{"formula": "LiEuH3", "sg": "Pm-3m", "case": "U: 6.1", "measured": "volume = 10.87 Å³/atom (diffraction)", "xc": "r²SCAN+U", "V (r2SCAN+U) [Å3/atom]": 10.60, "nearest-neighbor exchange coupling J_1 (r2SCAN+U, positive = ferromagnetic) [meV]": 2.41, "Σ_j J_ij (r2SCAN+U) [meV]": 16.1, "r²SCAN+U Curie-Weiss temperature Θ_CW [K]": 80}